First-principles data

1. Ga5Al10Sb8As7 [C2]: r2SCAN+rVV10 bulk modulus K 65 GPa
2. TaMo2B3O12 [I41/amd]: r2SCAN+U bulk modulus K 270 GPa
3. γ′-Fe4N: r²SCAN bulk modulus K 203 GPa [expt.: bulk modulus = 155 GPa (high-pressure X-ray diffraction at room temperature)]
4. ordered Ge0.5Si0.5O2 [No. 65]: r²SCAN bulk modulus K 283 GPa
5. Ni4CoO8 [No. 166]: r2SCAN+U bulk modulus K 127 GPa
6. Al2Si5C5N2 [No. 160]: r²SCAN bulk modulus K 221 GPa
7. ordered Mg0.5Cd0.5Sb2 [No. 22]: r2SCAN+rVV10 bulk modulus K 36 GPa
8. Ba3Au2Al2O5 [No. 199]: r²SCAN bulk modulus K 77 GPa
9. Gd2ZrO5 [No. 63]: r²SCAN bulk modulus K 145 GPa
10. ordered Hg0.5Cd0.5P2 [No. 7]: r²SCAN bulk modulus K 62 GPa
11. Mg2CdSeS2 [No. 36]: r2SCAN+rVV10 bulk modulus K 58 GPa
12. Rb2Sn2O3 [No. 62]: r²SCAN bulk modulus K 16 GPa